Calculated properties

tetragonal titanium antimonide TiSb₂ [I4/mcm] by rev-vdW-DF2 => atomic volume 21.6 Å^3/atom; vs measured: volume = 21.51 Å³/atom (293 K, diffraction)
AlB2-type ZrB₂ by DFT (PBEsol) => density 6.199 g/cm³, average nearest-neighbor distance ⟨dNN⟩ 2.057 angstrom, unit cell dimension a 3.154 angstrom, unit cell dimension c 3.508 angstrom, ⟨dNN⟩ (Zr site, 12-fold coordination) 2.528 angstrom; vs measured: density = 6.085 g/cm³ (theoretical density), a = 3.167, c = 3.529 Å